Calculated properties

Ti3VC2N2 (space group C2/m) was studied in revTPSS, where its computed band gap equals 0.00 eV.

Within r²SCAN, a CsCl-type LaZn(110) slab (8.0 Å thin film) is found to have a computed band gap of 0.00 eV. As measured, bulk LaZn (B2, Pm-3m) has a band gap of 0 eV (a metal, no gap).

A two-dimensional crystal of 3R-MoS2 (1 monolayer) was studied in HSE (remark: doubtful: the step to a band edge, which was taken from another method's bands, may not hold here), where its computed band gap equals 2.41 eV.

Within GGA-PBE, a Pt5NiGe3Si(010) slab (space group Amm2) (6.9 Å thin film) is found to have a computed band gap of 0.00 eV.

Within HSE06+D3(BJ), a CdScInO4(11-20) slab (space group R3m) (8.7 Å thin film) is found to have a computed band gap of 2.83 eV.

a MgO2(11-20) slab (space group R-3m) (4.8 Å thin film) was studied in HSE06@PBE, where its computed band gap equals 3.67 eV. As measured, MgO2 (Pa-3) has an optical gap of 4.41 eV (nanostructure, UV-Vis absorption).

Within GGA-PBEsol, ordered Sc0.6Ga0.4N (space group I4/mmm) is found to have a computed band gap of 0.35 eV.

ordered W0.5Mo0.5Te2 (space group C2/m) was studied in GLLB-SC, where its computed band gap equals 1.14 eV.

A sheet of Zr2WTiSe8 (space group C2/m) (1 layer) was studied in LDA, where its computed band gap equals 0.00 eV.

A two-dimensional crystal of ZnCl2 (space group R-3m) (4-layer slab) was studied in HSE06@PBE, where its computed band gap equals 5.71 eV.

a gamma-CuTi-type ZrAg(001) slab (13.1 Å thin film) was studied in LDA, where its computed band gap equals 0.00 eV.

ordered In0.5Ga0.5P0.5As0.5 (space group Cm) was studied in HSE06@PBE, where its computed band gap equals 0.84 eV.

Within LDA, a two-dimensional crystal of HfTaSe4 (space group C2/m) (3-layer slab) is found to have a computed band gap of 0.00 eV.

ordered In0.5Al0.5As0.5Sb0.5 (space group R3m) was studied in PBE+D3, where its computed band gap equals 0.00 eV.

an YCoC2(010) slab (space group Amm2) (11.3 Å thin film) was studied in r²SCAN, where its computed band gap equals 0.00 eV.

a monoclinic ZnWO4(001) slab (5.0 Å thin film) was studied in HSE06@PBE, where its computed band gap equals 5.81 eV.

Within HSE06@PBE, Mo3SSe5 (space group Cm) is found to have a computed band gap of 1.18 eV.

Within HSE06@PBE, a sheet of β-InSe (space group P63/mmc) (1 layer) is found to have a computed band gap of 2.32 eV. Measurements on bulk InSe (P63/mmc) find a band gap of 1.27 eV (300 K, optical absorption).

Within PBE+D3, a ZnGePAs(11-20) slab (space group R3m) (3.9 Å thin film) is found to have a computed band gap of 1.18 eV.

Within optB88-vdW, a two-dimensional crystal of alpha-GeSe (space group Pnma) (3-layer slab) is found to have a computed band gap of 0.92 eV. Measurements on GeSe (Pnma) find a band gap of 1.26 eV (nanostructure, 4 layers, diffuse reflectance).

ordered NaTa0.5Nb0.5S3 (space group R3) was studied in GGA-PBE, where its computed band gap equals 0.96 eV.

Within HSE06@PBE, wurtzite MgTe is found to have a computed band gap of 3.28 eV. Experimentally, MgTe (P63mc) has a band gap of 3.49 eV (β, wurtzite, direct).

Within GGA-PBEsol, a B2 RuTi(110) slab (space group Pm-3m) (17.2 Å thin film) is found to have a computed band gap of 0.00 eV. Measurements on bulk RuTi (B2, Pm-3m) find a band gap of 0 eV (a metal, no gap).

Cs4NCl (space group P-43m) was studied in PBE0, where its computed band gap equals 0.49 eV.

a Ga2AlN3(010) slab (space group Imm2) (14.3 Å thin film) was studied in HSE06@PBE, where its computed band gap equals 3.25 eV. In experiments on Ga2AlN3 (alloy, P63mc), the band gap is 4.09 eV (film, photoluminescence peak).

Within GGA-PBE, CaCdSn2O6 (space group R3) is found to have a computed band gap of 1.76 eV.

Within r2SCAN0, a wurtzite InN(11-20) slab (space group P63mc) (7.2 Å thin film) is found to have a computed band gap of 2.07 eV. Measurements on bulk InN (P63mc) find a band gap of 0.7 eV (approximate).

A two-dimensional crystal of CrPCl (space group P3m1) (2-layer slab) was studied in rev-vdW-DF2, where its computed band gap equals 0.00 eV.

A two-dimensional crystal of ordered W0.5Mo0.5S2 was studied in GGA-PBE (remark: doubtful: the gap is so narrow that the bands may be crossed or inverted), where its computed band gap equals 0.03 eV.

a WMo2C3(11-20) slab (space group P-6m2) (8.6 Å thin film) was studied in GGA-PBEsol, where its computed band gap equals 0.00 eV.

The (001) surface of TiO2-II (space group Pbcn) (9.8 Å film) was studied in HSE, where its computed band gap equals 4.06 eV. When TiO2 (Pbcn) is measured, the optical gap is 3.18 eV (nanostructure, roughly, taken as an indirect gap, at an unstated temperature, by EELS and diffuse reflectance, on a nanocrystalline powder).

ScIn2Cu3O6 (space group C2/m) was studied in r²SCAN, where its computed band gap equals 1.39 eV.